[r2SCAN meta-GGA] tetragonal TaNi2Al2Ge (space group I4/mmm, #139): mean atomic volume = 13.3 Å³ per atom
[GGA-PBEsol] tetragonal Ti3Ga (space group I4/mmm, #139), biaxially strained by +3% in the (001) plane: mean atomic volume = 16.2 Å³ per atom [measured: unstrained Ti3Ga (P63/mmc): volume = 16.54 Å³/atom (diffraction)]
[MS0] LiVOsSn (space group F-43m): mean atomic volume = 14.5 Å³ per atom
[r2SCAN+D3(BJ)] monoclinic silane (SiH4) (space group C2/c, #15), at p = 6 GPa (remark: doubtful: two programs disagree under rev-vdW-DF2): mean atomic volume = 8.3 Å³ per atom
[PET-MAD-S 1.6 (machine-learned potential)] monoclinic Nb4Ru5Ag (space group C2/m, #12): mean atomic volume = 15.8 Å³ per atom
[TPSS] rock-salt tin selenide, at p = 2 GPa: mean atomic volume = 26.4 Å³ per atom [measured: SnSe (Fm-3m) at ambient pressure: volume = 27.27 Å³/atom (diffraction)]
[r2SCAN+rVV10] trigonal SnVMoS6 (space group P3m1, #156), at p = 1 GPa: mean atomic volume = 19.0 Å³ per atom
[OFR2] cubic HfMnRhNi (space group F-43m, #216): mean atomic volume = 14.6 Å³ per atom